{"compound": "Ag2ScGe", "space_group": "P4/mmm", "method": "DFT-HSE06", "stiffness matrix element C33 [GPa]": 95.91, "stiffness matrix element C44 [GPa]": 31.41, "ν_VRH": 0.333, "speed of sound (longitudinal, polycrystalline) [km s⁻¹]": 4.139, "polycrystalline transverse sound velocity [km s⁻¹]": 2.071, "θD from the mean sound velocity [K]": 261.3}
{"compound": "PdPtNi2GeSi", "space_group": "P4mm", "method": "SG4", "stiffness matrix element C33 [GPa]": 361.5, "stiffness matrix element C44 [GPa]": 65.05, "ν_VRH": 0.356, "speed of sound (longitudinal, polycrystalline) [km s⁻¹]": 5.206, "polycrystalline transverse sound velocity [km s⁻¹]": 2.462, "θD from the mean sound velocity [K]": 351.8}
{"compound": "LuTaP2", "space_group": "P6_3/mmc", "method": "DFT-PBEsol", "stiffness matrix element C33 [GPa]": 229.5, "stiffness matrix element C44 [GPa]": 115.9, "ν_VRH": 0.255, "speed of sound (longitudinal, polycrystalline) [km s⁻¹]": 5.109, "polycrystalline transverse sound velocity [km s⁻¹]": 2.929, "θD from the mean sound velocity [K]": 373.2}
{"compound": "Nb3Cu2", "space_group": "I4/mmm", "method": "DFT-PBEsol", "stiffness matrix element C33 [GPa]": 297.4, "stiffness matrix element C44 [GPa]": 58.91, "ν_VRH": 0.342, "speed of sound (longitudinal, polycrystalline) [km s⁻¹]": 5.442, "polycrystalline transverse sound velocity [km s⁻¹]": 2.665, "θD from the mean sound velocity [K]": 359.0}
{"compound": "Fr2KInH2F4", "space_group": "I4/mmm", "method": "DFT-HSE06", "stiffness matrix element C33 [GPa]": 38.61, "stiffness matrix element C44 [GPa]": 10.54, "ν_VRH": 0.278, "speed of sound (longitudinal, polycrystalline) [km s⁻¹]": 2.894, "polycrystalline transverse sound velocity [km s⁻¹]": 1.605, "θD from the mean sound velocity [K]": 193.8}
{"compound": "TiTa2CN2", "space_group": "P-3m1", "method": "DFT-HSE06", "stiffness matrix element C33 [GPa]": 550.7, "stiffness matrix element C44 [GPa]": 235.7, "ν_VRH": 0.243, "speed of sound (longitudinal, polycrystalline) [km s⁻¹]": 7.106, "polycrystalline transverse sound velocity [km s⁻¹]": 4.141, "θD from the mean sound velocity [K]": 628.1}
{"compound": "Cu4TiTe4", "space_group": "I-42m", "method": "HISS", "stiffness matrix element C33 [GPa]": 78.43, "stiffness matrix element C44 [GPa]": 29.97, "max. Γ phonon freq. (computed cell) [cm-1]": 290.4, "ν_VRH": 0.274, "speed of sound (longitudinal, polycrystalline) [km s⁻¹]": 3.687, "polycrystalline transverse sound velocity [km s⁻¹]": 2.056}
{"compound": "Cs2KOI", "space_group": "P4/mmm", "method": "DFT-PBEsol", "stiffness matrix element C33 [GPa]": 38.02, "stiffness matrix element C44 [GPa]": 11.04, "ν_VRH": 0.256, "speed of sound (longitudinal, polycrystalline) [km s⁻¹]": 2.789, "polycrystalline transverse sound velocity [km s⁻¹]": 1.598, "θD from the mean sound velocity [K]": 159.8}
{"compound": "YOs2P2", "space_group": "I4/mmm", "method": "DFT-PBEsol", "stiffness matrix element C33 [GPa]": 294.4, "stiffness matrix element C44 [GPa]": 92.71, "ν_VRH": 0.257, "speed of sound (longitudinal, polycrystalline) [km s⁻¹]": 5.517, "polycrystalline transverse sound velocity [km s⁻¹]": 3.157, "θD from the mean sound velocity [K]": 418.5}
{"compound": "MgLiCuSnSe4", "space_group": "I-4", "method": "DFT-PBEsol", "stiffness matrix element C33 [GPa]": 59.46, "stiffness matrix element C44 [GPa]": 20.16, "max. Γ phonon freq. (computed cell) [cm-1]": 361.7, "energy of mixing ΔE_mix (reference states: MgCu2SnSe4 and MgLi2SnSe4, both in space group I-4) [meV per atom]": 7.497, "ν_VRH": 0.340, "speed of sound (longitudinal, polycrystalline) [km s⁻¹]": 3.848}
{"compound": "V3Mo5", "space_group": "P4/mmm", "method": "DFT-PBEsol", "stiffness matrix element C33 [GPa]": 443.3, "stiffness matrix element C44 [GPa]": 71.08, "ν_VRH": 0.330, "speed of sound (longitudinal, polycrystalline) [km s⁻¹]": 6.445, "polycrystalline transverse sound velocity [km s⁻¹]": 3.246, "θD from the mean sound velocity [K]": 445.9}
{"compound": "PbB2ZrO6", "space_group": "R-3", "method": "DFT-PBEsol", "stiffness matrix element C33 [GPa]": 106.7, "stiffness matrix element C44 [GPa]": 35.35, "ν_VRH": 0.321, "speed of sound (longitudinal, polycrystalline) [km s⁻¹]": 5.535, "polycrystalline transverse sound velocity [km s⁻¹]": 2.840, "θD from the mean sound velocity [K]": 410.4}
{"compound": "ordered Ta0.2Nb0.8", "space_group": "I4/mmm", "method": "DFT-PBEsol", "stiffness matrix element C33 [GPa]": 273.0, "stiffness matrix element C44 [GPa]": 23.81, "intraband plasma frequency ωp (isotropic average) [eV]": 8.480, "unscreened plasma energy in the basal plane [eV]": 8.614, "unscreened plasma frequency along c [eV]": 8.208, "ρ0λ averaged over transport directions [10⁻¹⁶ Ω m²]": 4.268}
{"compound": "Mg5HgO6", "space_group": "P4/mmm", "method": "DFT-PBEsol", "stiffness matrix element C33 [GPa]": 180.5, "stiffness matrix element C44 [GPa]": 70.76, "ν_VRH": 0.286, "speed of sound (longitudinal, polycrystalline) [km s⁻¹]": 6.574, "polycrystalline transverse sound velocity [km s⁻¹]": 3.597, "θD from the mean sound velocity [K]": 544.4}
{"compound": "Y2SbO2", "space_group": "I4/mmm", "method": "DFT-r2SCAN", "stiffness matrix element C33 [GPa]": 128.9, "stiffness matrix element C44 [GPa]": 21.99, "ν_VRH": 0.297, "speed of sound (longitudinal, polycrystalline) [km s⁻¹]": 4.806, "polycrystalline transverse sound velocity [km s⁻¹]": 2.582, "θD from the mean sound velocity [K]": 318.2}
{"compound": "ilmenite-type CuVO3", "space_group": "R-3", "method": "DFT-PBEsol", "stiffness matrix element C33 [GPa]": 220.4, "stiffness matrix element C44 [GPa]": 21.55, "ν_VRH": 0.391, "speed of sound (longitudinal, polycrystalline) [km s⁻¹]": 6.441, "polycrystalline transverse sound velocity [km s⁻¹]": 2.726, "θD from the mean sound velocity [K]": 429.7}
{"compound": "Hf2Ni2AlSb", "space_group": "I-42d", "method": "HISS", "stiffness matrix element C33 [GPa]": 272.5, "stiffness matrix element C44 [GPa]": 90.62, "ν_VRH": 0.235, "speed of sound (longitudinal, polycrystalline) [km s⁻¹]": 5.269, "polycrystalline transverse sound velocity [km s⁻¹]": 3.102, "θD from the mean sound velocity [K]": 393.0}
{"compound": "Ni5GeGa", "space_group": "P4/mmm", "method": "DFT-PBEsol", "stiffness matrix element C33 [GPa]": 200.4, "stiffness matrix element C44 [GPa]": 111.6, "ν_VRH": 0.343, "speed of sound (longitudinal, polycrystalline) [km s⁻¹]": 5.497, "polycrystalline transverse sound velocity [km s⁻¹]": 2.689, "θD from the mean sound velocity [K]": 393.7}
{"compound": "Hf2Ti3Ir", "space_group": "R-3m", "method": "DFT-HSE06", "stiffness matrix element C33 [GPa]": 234.4, "stiffness matrix element C44 [GPa]": 53.64, "ν_VRH": 0.328, "speed of sound (longitudinal, polycrystalline) [km s⁻¹]": 4.619, "polycrystalline transverse sound velocity [km s⁻¹]": 2.335, "θD from the mean sound velocity [K]": 297.1}
{"compound": "Ta2W5", "space_group": "R-3m", "method": "DFT-PBEsol", "stiffness matrix element C33 [GPa]": 430.0, "stiffness matrix element C44 [GPa]": 137.5, "ν_VRH": 0.309, "speed of sound (longitudinal, polycrystalline) [km s⁻¹]": 4.940, "polycrystalline transverse sound velocity [km s⁻¹]": 2.597, "θD from the mean sound velocity [K]": 342.2}
{"compound": "V3Mo2", "space_group": "R-3m", "method": "DFT-PBEsol", "stiffness matrix element C33 [GPa]": 289.3, "stiffness matrix element C44 [GPa]": 99.78, "intraband plasma frequency ωp (isotropic average) [eV]": 5.842, "unscreened plasma frequency along c [eV]": 5.942, "ρ0λ averaged over transport directions [10⁻¹⁶ Ω m²]": 7.412, "(ρλ)_ab [10⁻¹⁶ Ω m²]": 7.155}
{"compound": "Co2TaSi2", "space_group": "I4/mmm", "method": "DFT-PBEsol", "stiffness matrix element C33 [GPa]": 399.5, "stiffness matrix element C44 [GPa]": 109.0, "intraband plasma frequency ωp (isotropic average) [eV]": 4.586, "unscreened plasma energy in the basal plane [eV]": 3.826, "unscreened plasma frequency along c [eV]": 5.816, "ρ0λ averaged over transport directions [10⁻¹⁶ Ω m²]": 11.77}
{"compound": "BaCaZn", "space_group": "P4/nmm", "method": "DFT-PBEsol", "stiffness matrix element C33 [GPa]": 31.38, "stiffness matrix element C44 [GPa]": 12.65, "intraband plasma frequency ωp (isotropic average) [eV]": 3.353, "unscreened plasma energy in the basal plane [eV]": 3.670, "unscreened plasma frequency along c [eV]": 2.607, "ρ0λ averaged over transport directions [10⁻¹⁶ Ω m²]": 17.96}
{"compound": "NbHf5C6", "space_group": "P-3m1", "method": "DFT-PBEsol", "stiffness matrix element C33 [GPa]": 498.4, "stiffness matrix element C44 [GPa]": 211.1, "ν_VRH": 0.197, "speed of sound (longitudinal, polycrystalline) [km s⁻¹]": 6.559, "polycrystalline transverse sound velocity [km s⁻¹]": 4.030, "θD from the mean sound velocity [K]": 578.3}
{"compound": "CsHgBiF6", "space_group": "P312", "method": "HISS", "stiffness matrix element C33 [GPa]": 17.46, "stiffness matrix element C44 [GPa]": 7.87, "ν_VRH": 0.368, "speed of sound (longitudinal, polycrystalline) [km s⁻¹]": 2.394, "polycrystalline transverse sound velocity [km s⁻¹]": 1.093, "θD from the mean sound velocity [K]": 128.2}
{"compound": "Ca2RuZn3", "space_group": "R-3m", "method": "DFT-HSE06", "stiffness matrix element C33 [GPa]": 119.8, "stiffness matrix element C44 [GPa]": 31.96, "ν_VRH": 0.324, "speed of sound (longitudinal, polycrystalline) [km s⁻¹]": 4.462, "polycrystalline transverse sound velocity [km s⁻¹]": 2.277, "θD from the mean sound velocity [K]": 284.2}
{"compound": "BaMoSbO6", "space_group": "P312", "method": "DFT-PBEsol", "stiffness matrix element C33 [GPa]": 84.51, "stiffness matrix element C44 [GPa]": 27.14, "ν_VRH": 0.327, "speed of sound (longitudinal, polycrystalline) [km s⁻¹]": 4.896, "polycrystalline transverse sound velocity [km s⁻¹]": 2.483, "θD from the mean sound velocity [K]": 332.4}
{"compound": "chalcopyrite cadmium germanium phosphide", "space_group": "I-42d", "method": "DFT-r2SCAN", "stiffness matrix element C33 [GPa]": 100.6, "stiffness matrix element C44 [GPa]": 52.93, "ν_VRH": 0.276, "speed of sound (longitudinal, polycrystalline) [km s⁻¹]": 5.268, "polycrystalline transverse sound velocity [km s⁻¹]": 2.932, "θD from the mean sound velocity [K]": 344.4, "experimental value": "Debye temperature 340 K"}
{"compound": "ordered Sc0.2In0.8N", "space_group": "I-4m2", "method": "DFT-PBEsol", "stiffness matrix element C33 [GPa]": 168.2, "stiffness matrix element C44 [GPa]": 72.02, "ν_VRH": 0.340, "speed of sound (longitudinal, polycrystalline) [km s⁻¹]": 5.697, "polycrystalline transverse sound velocity [km s⁻¹]": 2.803, "θD from the mean sound velocity [K]": 377.8}
{"compound": "Mg3InGe8", "space_group": "R-3m", "method": "DFT-PBEsol", "stiffness matrix element C33 [GPa]": 88.63, "stiffness matrix element C44 [GPa]": 19.99, "ν_VRH": 0.288, "speed of sound (longitudinal, polycrystalline) [km s⁻¹]": 4.255, "polycrystalline transverse sound velocity [km s⁻¹]": 2.323, "θD from the mean sound velocity [K]": 277.9}
{"compound": "LaAlF6", "space_group": "R-3", "method": "DFT-PBEsol", "stiffness matrix element C33 [GPa]": 39.33, "stiffness matrix element C44 [GPa]": 19.02, "ν_VRH": -0.171, "speed of sound (longitudinal, polycrystalline) [km s⁻¹]": 2.877, "polycrystalline transverse sound velocity [km s⁻¹]": 2.178, "θD from the mean sound velocity [K]": 268.8}
{"compound": "MnAg2", "space_group": "P4/nmm", "method": "DFT-r2SCAN", "remark": "not the ground state", "stiffness matrix element C33 [GPa]": 77.42, "stiffness matrix element C44 [GPa]": 51.16, "maximum site-projected spin moment [Bohr magnetons]": 3.785, "ν_VRH": 0.289, "speed of sound (longitudinal, polycrystalline) [km s⁻¹]": 3.562, "polycrystalline transverse sound velocity [km s⁻¹]": 1.941}